Simulation summary

tetragonal ordered Ta$_{0.5}$Nb$_{0.5}$Co$_3$ in No. 123 by SevenNet-l3i5 (machine-learned potential) => C$_{44}$ 82.58 GPa, Poisson's ratio (Hill) 0.364, isotropic aggregate V$_P$ 5.492 km s⁻¹, polycrystalline transverse sound velocity 2.541 km s⁻¹, Θ$_D$ (elastic) 371.0 K
tetragonal ordered InAs$_{0.5}$Sb$_{0.5}$ in No. 115 by PBE (remark: doubtful) => C$_{44}$ 26.50 GPa, Poisson's ratio (Hill) 0.306, Vickers hardness predicted by an empirical model 2.820 GPa, isotropic aggregate V$_P$ 3.533 km s⁻¹, polycrystalline transverse sound velocity 1.866 km s⁻¹, Θ$_D$ (elastic) 193.6 K
face-centered cubic ruthenium by PBE => C$_{44}$ 244.1 GPa, Poisson's ratio (Hill) 0.255, isotropic aggregate V$_P$ 6.771 km s⁻¹, polycrystalline transverse sound velocity 3.885 km s⁻¹, Θ$_D$ (elastic) 534.4 K [measured: Ru (P63/mmc): longitudinal speed of sound = 6.534 km/s (298 K), Debye temperature = 600 K (0 K); Ru (hcp, P63/mmc): Poisson's ratio = 0.25, transverse speed of sound = 3740 m/s]
CdI2-type hafnium disulfide by SevenNet-l3i5+D3(BJ) (machine-learned potential) => C$_{44}$ 16.31 GPa, Poisson's ratio (Hill) 0.236
rhombohedral AgCu$_2$Ti$_2$ in No. 160 by EAM (force field) => C$_{44}$ 32.09 GPa, Poisson's ratio (Hill) 0.355, isotropic aggregate V$_P$ 4.534 km s⁻¹, polycrystalline transverse sound velocity 2.149 km s⁻¹, Θ$_D$ (elastic) 287.8 K
Pd2PtNi5 in P4/mmm by SevenNet-l3i5 (machine-learned potential) => C$_{44}$ 91.42 GPa, Poisson's ratio (Hill) 0.350, isotropic aggregate V$_P$ 4.868 km s⁻¹, polycrystalline transverse sound velocity 2.338 km s⁻¹, Θ$_D$ (elastic) 334.2 K
cubic NbFeP in No. 216 by BLYP => C$_{44}$ 91.93 GPa, Poisson's ratio (Hill) 0.286, isotropic aggregate V$_P$ 6.778 km s⁻¹, polycrystalline transverse sound velocity 3.712 km s⁻¹, Θ$_D$ (elastic) 500.0 K
tetragonal Ta$_2$Al$_3$ in No. 83, keeping the Ta$_2$Ga$_3$ lattice by PET-OMat-S (machine-learned potential) => C$_{44}$ 99.71 GPa
Sc2YN3 in I4/mmm by PET-OMat-S (machine-learned potential) => C$_{44}$ 138.7 GPa, Poisson's ratio (Hill) 0.194, isotropic aggregate V$_P$ 8.547 km s⁻¹, polycrystalline transverse sound velocity 5.267 km s⁻¹, Θ$_D$ (elastic) 741.7 K
trigonal HgMg$_3$S$_3$Se in No. 156 by PET-OMat-S (machine-learned potential) => C$_{44}$ 16.41 GPa
palladium by r2SCAN => C$_{44}$ 64.41 GPa, Poisson's ratio (Hill) 0.396, isotropic aggregate V$_P$ 4.548 km s⁻¹, polycrystalline transverse sound velocity 1.891 km s⁻¹, Θ$_D$ (elastic) 258.5 K [measured: C44 = 71.73 GPa (single crystal, 300 K), Poisson's ratio = 0.39 (296 K, annealed), longitudinal speed of sound = 4.599 km/s (298 K, quasi-isotropic), transverse speed of sound = 1932 m/s (polycrystal, 293 K), Debye temperature = 274 K (bulk value)]
NiCuAl in P3m1 by MACE-MPA-0 (machine-learned potential) => C$_{44}$ 50.81 GPa, Poisson's ratio (Hill) 0.335, isotropic aggregate V$_P$ 5.424 km s⁻¹, polycrystalline transverse sound velocity 2.699 km s⁻¹, Θ$_D$ (elastic) 389.2 K
tetragonal La$_2$ScGaO$_6$ in No. 123 by MACE-MPA-0 (machine-learned potential) => C$_{44}$ 85.31 GPa, Poisson's ratio (Hill) 0.274, isotropic aggregate V$_P$ 6.763 km s⁻¹, polycrystalline transverse sound velocity 3.772 km s⁻¹, Θ$_D$ (elastic) 535.5 K
rhombohedral BiRuO$_3$ in No. 161 by SevenNet-l3i5 (machine-learned potential) => C$_{44}$ 54.85 GPa, Poisson's ratio (Hill) 0.369, isotropic aggregate V$_P$ 4.537 km s⁻¹, polycrystalline transverse sound velocity 2.066 km s⁻¹, Θ$_D$ (elastic) 296.3 K
CuPt-ordered GaP$_{0.5}$As$_{0.5}$ by GFN1-xTB (tight binding) => C$_{44}$ 30.58 GPa, Poisson's ratio (Hill) 0.270, Vickers hardness predicted by an empirical model 5.153 GPa, isotropic aggregate V$_P$ 4.965 km s⁻¹, polycrystalline transverse sound velocity 2.786 km s⁻¹, Θ$_D$ (elastic) 323.8 K
trigonal PdCo$_2$Si$_6$ in No. 164 by SevenNet-0 (machine-learned potential) => C$_{44}$ 22.16 GPa